cubic ruthenium ditelluride, In dopant on a Ru site, x_In = 12.5%; DFT-r2SCAN; lattice parameter a: 6.528 Å; ⟨d_NN⟩ (dopant site, 6-fold coordination): 2.894 Å; relative change in volume per atom: 4.157 %
In4GaPAs4 [I-4m2]; DFT-PBEsol; lattice parameter a: 4.217 Å; c: 29.82 Å; volumetric mass density: 5.383 g/cm³; avg. NN distance r_NN: 2.564 Å; minimum distance between any two atoms: 2.496 Å
CaMg [Cmmm]; DFT-PBE; lattice parameter a: 3.925 Å; b lattice parameter: 16.98 Å; c: 5.659 Å; volumetric mass density: 1.700 g/cm³; avg. NN distance r_NN: 3.291 Å; minimum distance between any two atoms: 3.161 Å
Ge₁₇SbSi₁₅Sn₃ [R3m]; DFT-PBE; lattice parameter a: 12.14 Å; c: 19.79 Å
AgFeMo₂O₈ [P2]; DFT-PBE (remark: not the ground state); lattice parameter a: 4.849 Å; b lattice parameter: 6.008 Å; c: 5.023 Å
Li3Zr2Ir3B [R3m], S substituting for B, 1 in 4; DFT-PBEsol; lattice parameter a: 5.697 Å; c: 13.39 Å; ⟨d_NN⟩ (dopant site, 6-fold coordination): 2.254 Å; relative change in volume per atom: 1.393 %
gallium monosulfide, nanosheet; DFT-PBE; lattice parameter a: 3.643 Å; avg. NN distance r_NN: 2.372 Å; thickness between the outermost atoms: 4.670 Å; average distance from S to its 3 nearest neighbors: 2.372 Å
4H-germanium [P6₃/mmc]; DFT-PBEsol; lattice parameter a: 4.015 Å; c: 13.16 Å; volumetric mass density: 5.251 g/cm³; avg. NN distance r_NN: 2.457 Å; shortest distance between non-H atoms: 2.454 Å [observed: a = 3.99, c = 13.107 Å (4-layer polytype, powder X-ray diffraction refinement); Ge (cubic, Fd-3m): density 5.323 g/cm³ (298 K)]
Ta₄Zn₅ [I4/mmm]; DFT-PBE; lattice parameter a: 9.212 Å; c: 3.479 Å
B₂FeNi [I-4m2], Cu dopant on a Ni site, x_Cu = 25%; DFT-PBEsol; lattice parameter a: 2.937 Å; c: 14.55 Å; ⟨d_NN⟩ (dopant site, 7-fold coordination): 2.234 Å; relative change in volume per atom: 0.849 %
H₂MnO₂ [C2/m], Bi dopant on a Mn site, 1 of 6 replaced; rev-vdW-DF2; lattice parameter a: 5.973 Å; b lattice parameter: 3.450 Å; c: 4.587 Å; ⟨d_NN⟩ (dopant site, 6-fold coordination): 2.502 Å; relative change in volume per atom: 7.668 %
ordered Cd₀.₅Zn₀.₅Te [P3m1], Al dopant on a Cd site, 1 of 9 replaced; DFT-PBEsol; lattice parameter a: 4.438 Å; c: 7.265 Å; ⟨d_NN⟩ (dopant site, 4-fold coordination): 2.645 Å; relative change in volume per atom: -0.089 %
Lu4Sb3P [Pm-3m], Hf substituting for Lu (next to 6 Sb), 1 in 16; DFT-PBEsol; lattice parameter a: 5.857 Å; ⟨d_NN⟩ (dopant site, 6-fold coordination): 2.883 Å; relative change in volume per atom: -1.025 %
ordered SnS₁.₅Te₀.₅ [R-3m]; DFT-PBEsol; lattice parameter a: 7.723 Å; c: 17.76 Å
ordered W₀.₂₅Mo₀.₇₅N [P-6m2]; DFT-PBEsol; lattice parameter a: 2.833 Å; c: 11.34 Å; volumetric mass density: 11.12 g/cm³; avg. NN distance r_NN: 2.142 Å; minimum distance between any two atoms: 2.124 Å
MnSiTa [P31m], Ga dopant on a Si site (next to 6 Mn and 3 Ta), 1 of 9 replaced; DFT-PBEsol; lattice parameter a: 6.360 Å; c: 3.461 Å; ⟨d_NN⟩ (dopant site, 9-fold coordination): 2.496 Å; relative change in volume per atom: 0.638 %